Computed values

In the lab, unstrained BaNb2O6 (P21/c) shows a volume of 13.86 Å³/atom (diffraction). Calculations on BaNb2O6 (barium metaniobate) (space group C2/m, monoclinic) (-1.6% axial strain in the [001] direction) with DFT-r2SCAN yield a mean atomic volume of 16 Å³ per atom.
Calculations on CsH3Mg (space group R-3m, rhombohedral) with DFT-PBEsol yield a mean atomic volume of 16 Å³ per atom.
Calculations on LiMgPdSn-type CoFeSiV with SevenNet-l3i5 (machine-learned potential) yield a mean atomic volume of 11 Å³ per atom.
Calculations on Cd2Mg2Se5Zn (space group I-4m2, tetragonal) with PET-MAD-S 1.6 (machine-learned potential) yield a mean atomic volume of 27 Å³ per atom.
With TM, we obtain for Ac2AlInTe4 (space group Pm) a mean atomic volume of 32 Å³ per atom.
With HISS, we obtain for AgMgY2 (space group P4/mmm, tetragonal) a mean atomic volume of 26 Å³ per atom.
With HISS, we obtain for Cu2HgSnTeSe3 (space group Cm) a mean atomic volume of 26 Å³ per atom.
In the lab, LaSF (P4/nmm) shows a volume of 19.09 Å³/atom (diffraction). Calculations on LaSF (lanthanum fluorosulfide) (space group P-6m2, hexagonal) with DFT-PBEsol yield a mean atomic volume of 19 Å³ per atom.